DFT results

r2SCAN+rVV10 predicts that tetragonal Ga1 Te2 Tl1 (I4/mcm) has a formation energy of -0.44 eV/atom.
PET-MAD (a learned potential that was trained on r2SCAN), at its own relaxed structure and not DFT's predicts that claudetite (As2O3) (P21/c) has a formation energy of -1.25 eV/atom. When it is measured, the formation enthalpy is -654.7 kJ/mol (298.15 K, critical compilation of thermochemical measurements).
MS2 gives orthorhombic SrPbO3 (Pnma) a formation energy of -1.78 eV/atom. Experimentally, SrPbO3 (Pnma) has a formation enthalpy of -949.4 kJ/mol, or -1.968 eV/atom (powder, 298.15 K, isoperibol solution calorimetry in 6M HCl).
RPBE predicts that cubic In2O3 has a formation energy of -1.40 eV/atom. In the lab, it shows a formation enthalpy of -925.8 kJ/mol (298 K, Kubaschewski thermochemical tables).
HSE06 gives LaNiO2 (P4/mmm) a formation energy of -2.46 eV/atom.
PBE+D3 predicts that tetragonal Au2 Zr1 (I4/mmm) has a formation energy of -0.62 eV/atom.
SCAN gives hexagonal Laves phase LaOs2 a formation energy of -0.11 eV/atom.
vdW-DF3-opt2 predicts that Na2SrGeS4 (R3c) has a formation energy of -1.26 eV/atom.
SCAN gives C15 TmPt2 a formation energy of -1.33 eV/atom.
r2SCAN+D4 gives α-GaF3 a formation energy of -2.92 eV/atom. As measured, it has a formation enthalpy of -1163 kJ/mol (hexagonal).
MS2 gives monoclinic Cu1 Nb2 Se12 Tl3 (P21/c) a formation energy of -0.46 eV/atom.
revTPSS gives ilmenite (FeTiO3) a formation energy of -2.23 eV/atom. Experiment gives FeTiO3 (R-3) a formation enthalpy of -1233.3 kJ/mol (ilmenite, 298 K).
vdW-DF-cx predicts that gamma′-Ni3Al (Pm-3m) has a formation energy of -0.44 eV/atom. In experiments on it, the formation enthalpy is -153.1 kJ/mol (cubic, 298 K).
vdW-DF-cx gives HoAu3 (Pmmn) a formation energy of -0.77 eV/atom.
optB88-vdW gives LiH (Fm-3m) a formation energy of -0.52 eV/atom. In experiments on it, the formation enthalpy is -21.61 kcal/mol (rock-salt, 298 K).
MACE-MPA-0 (a learned potential that was trained on PBE), at its own relaxed structure and not DFT's predicts that CsCl-type YAu has a formation energy of -0.87 eV/atom.